DFT results

Formula & Space group & System & Theory & Remark & Result & observed \\
\hline
CsBrF & I4/mmm, #139 & - & LDA & - & atomic volume 27.6 Å³/atom & - \\
copper(I) bromide & Pa-3, #205 & 4 GPa & GFN1-xTB (tight binding) & - & atomic volume 20.6 Å³/atom & CuBr (F-43m) at ambient pressure: volume = 23.09 Å³/atom (diffraction) \\
LiBiTi₂O₆ & R3, #146 & (0001) biaxial strain, ε = -1% & r2SCAN & - & a-axis length 5.330 angstrom; lattice parameter c 13.76 angstrom; density 6.002 g/cm3; average distance from each atom to its closest neighbor 1.931 angstrom; minimum first-shell coordination distance d_min of Bi 2.331 angstrom; largest Bi–ligand distance in the first coordination shell 2.379 angstrom & - \\
ordered Si₁.₅Ge₁.₅N₄ & C2, #5 & - & TASK & - & computed VBM–CBM gap 4.24 eV & - \\
zinc telluride & - & - & HSE06 & - & computed VBM–CBM gap 1.97 eV & band gap = 2.26 eV (bulk) \\
Al5GaN6 & P31m & - & PET-OMat-S (machine-learned potential) & - & frequency of the lowest Γ-point optical mode (negative values denote imaginary frequencies) 202.8 cm-1 & - \\
CdInAlO₄ & R3m, #160 & - & WC & doubtful & hole eff. mass (directional harmonic avg.) 2.676 m0 & - \\
TaMoAs₂Cl₂ & Cm, #8 & -1.2% [001] uniaxial strain & PBE+D3(BJ) & - & largest Cl–ligand distance in the first coordination shell 2.495 angstrom; strain averaged over the two transverse directions 0.223 % & - \\